DFT results

Task: estimate the r2SCAN result for the (1 0 0) face of orthorhombic Cd2SeTe (Pmn2_1) (slab thickness = 4.4 Å).
Answer: mean distance to the nearest neighbour 2.633 Å, distance between the film's outermost nuclei 2.963 Å and shortest distance between two atoms 2.583 Å

Task: estimate the PBE result for the (11-20) face of rhombohedral Si2GeSn (R3m) (hydrogen-terminated film, 4.1 Å thick).
Answer: distance between the film's outermost nuclei other than H 2.194 Å and shortest distance between two atoms other than H 2.361 Å

Task: estimate the PBE result for monoclinic NaLaHfZrO6 (Cm).
Answer: mean electron mass 0.90 electron masses

Task: estimate the r2SCAN result for a Cd atom occupying a Ga lattice site (Cd_Ga) in cubic Ir4In5Ga3 (P-43m) (1 out of 6).
Answer: density of states within about 0.4 eV of the Fermi level 0.409 states/eV per atom

Task: estimate the PBE+D3(BJ) result for monoclinic SnMoSe4 (P2_1/m).
Answer: volume 22.6 Å³ per atom

Q: What does PBEsol give for a neutral missing O atom (v_O) (next to 2 Ti) in orthorhombic BaTiO3 (30-atom supercell) (remark: doubtful)?
A: The calculated widest gap near the Fermi level is 1.931 eV.
As measured, BaTiO3 (P4mm) has a band gap of 3.3 eV (n-type).

Task: estimate the LDA result for the (1 0 0) face of gamma-TaNO (slab thickness = 18.7 Å).
Answer: electron affinity 4.90 eV

Q: What does r2SCAN give for a Ge atom occupying a Ga lattice site (Ge_Ga) in trigonal GaAl3N4 (P3m1) (1 out of 4)?
A: The calculated widest gap near the Fermi level is 3.417 eV and the calculated gap between filled and empty levels is 0.000 eV.
When Al0.75Ga0.25N (alloy, wurtzite, P63mc) is measured, the band gap is 5.25 eV (film, 300 K, deep-UV photoluminescence).